Computed values

- Cd3Hg2ZnTe6 (P3m1), In substituting for Hg (site 2 of 2), 25% In: r2SCAN computed energy gap between occupied and unoccupied states 0.000 eV
- boron monophosphide (BP) (P63/mmc, hexagonal): rev-vdW-DF2 V/N 15.8 Å³/atom [measured: BP (F-43m): volume 11.77 Å³/atom (diffraction)]
- Ge2MoSi2W (P4mm, tetragonal): PET-OMAD-S (machine-learned potential) B0 193 GPa
- platinum palladium silicide (PtPd3Si4) (Cmc21, orthorhombic): PET-OMat-S (machine-learned potential) V/N 15.1 Å³/atom
- Ga2PSb (P-4m2, tetragonal): PBEsol (remark: doubtful: the gap is so narrow that the bands may be crossed or inverted) computed Eg 0.09 eV
- PbO (Pmn21), sheet, 3 layers: HSE06@PBE electron affinity χ 2.65 eV
- CoGeRuSi, (100) thin film, film thickness ~14 Å, plane indexed on the ordered lattice: r2SCAN DOS near EF (about ±0.2 eV) 0.380 states/eV per atom, degree of spin polarisation around EF -3.96 %, maximum local spin moment 1.021 μB
- intermetallic AgCu6(001) surface (C2/m, monoclinic), 5.7 Å thick film: PET-OMAD-S (machine-learned potential) surface energy per unit area 2.08 J/m2
- Zr6CN5 (P-3m1), neutral N vacancy (site 2 of 3), 36-atom cell: r2SCAN DOS near EF (about ±0.4 eV) 0.308 states/eV per atom
- Ti4Si3Ge (P2/m), neutral Ti-on-Si antisite (site 2 of 3), 32-atom cell, from the pure elements: LDA (remark: doubtful: it includes the strain energy of another functional's geometry) formation energy 0.62 eV
- thortveitite-type indium pyrosilicate: LDA computed Eg 3.03 eV
- β-trigermanium tetranitride(0001) surface, 4.6 Å thick film: PBEsol electron affinity χ 5.75 eV
- calcium nickel arsenide (CaNi2As2) (I4/mmm, tetragonal), (100) surface plane, 6.2 Å thick film: PW91 (remark: doubtful: it includes the strain energy of another functional's geometry) surface energy per unit area 0.96 J/m2
- Ni4O8SiTi (F-43m, cubic), Bi replacing Ni, 1 in every 8 substituted: HSEsol computed maximum gap around the Fermi energy 2.740 eV, computed energy gap between occupied and unoccupied states 0.353 eV, total spin moment ms of the cell 13 μB, maximum local spin moment 1.698 μB
- MgSSeZn(11-20) surface (P3m1, trigonal), 6.1 Å thick film: PBE average nearest-neighbour interatomic distance 2.379 angstrom, film thickness t from the outermost nuclear positions 4.535 angstrom, minimum atomic pair distance r_min 2.287 angstrom
- rubidium lithium oxide (RbLiO) (P63/mmc, hexagonal), (11-20) surface plane, 3.4 Å thick film: LDA surface energy per unit area 0.35 J/m2
- intermetallic Ni6Al7In2 (R3, rhombohedral): LDA (remark: doubtful: it includes the strain energy of another functional's geometry) energy relative to the composition-weighted average of Ni2In3 and Ni2Al3 in their P-3m1 forms 17.76 meV/atom
- barium zirconium oxide (BaZrO3) (Cmmm, orthorhombic), N replacing O (site 2 of 2), 16.7% N doping, +0.8% biaxial strain in the (110) plane: PBEsol computed maximum gap around the Fermi energy 1.680 eV, computed energy gap between occupied and unoccupied states 0.000 eV [measured: undoped BaZrO3 (cubic perovskite, Pm-3m): band gap 5.3 eV]
- AlB2N3, 2D sheet: r2SCAN (remark: doubtful: the cell and its end members may not have kept one structure) mixing enthalpy ΔH_mix with respect to BN and AlN in the same 2D structure 130.2 meV/atom
- NbSi2C3 (P3m1), B substituting for C (site 2 of 6), 5.56% B: rSCAN DOS near EF (about ±0.4 eV) 0.266 states/eV per atom
- Ga2NAs (P3m1), (11-20) surface, 7.1 Å film: r2SCAN+rVV10 electron affinity χ 4.34 eV
- intermetallic Ti2TaCo6Al3 (Pmm2, orthorhombic): PBEsol DOS near EF (about ±0.4 eV) 0.742 states/eV per atom, degree of spin polarisation around EF -0.57 %, maximum local spin moment 0.263 μB
- intermetallic Au3Ag(010) surface (C2/m, monoclinic), 7.2 Å thick film: PW91 (remark: doubtful: it includes the strain energy of another functional's geometry) surface energy per unit area 1.18 J/m2
- indium gallium nitride (InGa2N3) (I-4m2, tetragonal), neutral In monovacancy, 30-atom supercell: PBEsol total spin moment ms of the cell 3 μB, maximum local spin moment 0.406 μB
- titanium niobium silicide (TiNbSi2) (Immm, orthorhombic), (100) surface plane, 7.1 Å thick film: PBE DOS near EF (about ±0.2 eV) 0.668 states/eV per atom
- tin zinc sulfide (SnZnS2), In replacing Sn in a sheet, x_In = 11.1%: PBE+D3(BJ) total spin moment ms of the cell 1 μB, maximum local spin moment 0.279 μB
- HfTiO4 (C2/m), (100) surface, 15.1 Å film: PBEsol average nearest-neighbour interatomic distance 1.941 angstrom, film thickness t from the outermost nuclear positions 13.52 angstrom, minimum atomic pair distance r_min 1.876 angstrom
- zirconium vanadium sulfide (ZrVS4) (P-6m2, hexagonal), (0001) biaxial strain, ε∥ = +1%: PBE+D3(BJ) DOS near EF (about ±0.4 eV) 0.397 states/eV per atom, degree of spin polarisation around EF -15.33 %, maximum local spin moment 0.756 μB
- intermetallic Mg4Ni3(001) surface (C2/m, monoclinic), 5.3 Å thick film: PBEsol DOS near EF (about ±0.2 eV) 0.773 states/eV per atom
- hafnium zirconium titanium oxide (Hf2ZrTiO8) (Pmm2, orthorhombic): PBE cell length a 3.971 angstrom, unit cell dimension b 6.368 angstrom, c 9.519 angstrom, ρ_calc 4.306 g/cm3, average nearest-neighbour interatomic distance 1.942 angstrom, average bond length from Hf to its 5 closest atoms 2.030 angstrom
- Cd2HgSeTe2 (P3m1), As substituting for Te (next to 3 Cd and 1 Hg), 12.5% As: r2SCAN cell length a 4.492 angstrom, c 11.13 angstrom, average bond length at the dopant site (4 nearest neighbors) 2.577 angstrom, relative change in volume per atom -2.251 %
- AgPS3(110) surface (C2/m, monoclinic), 17.0 Å thick film: PBE+D3 valence band maximum below the vacuum level 5.74 eV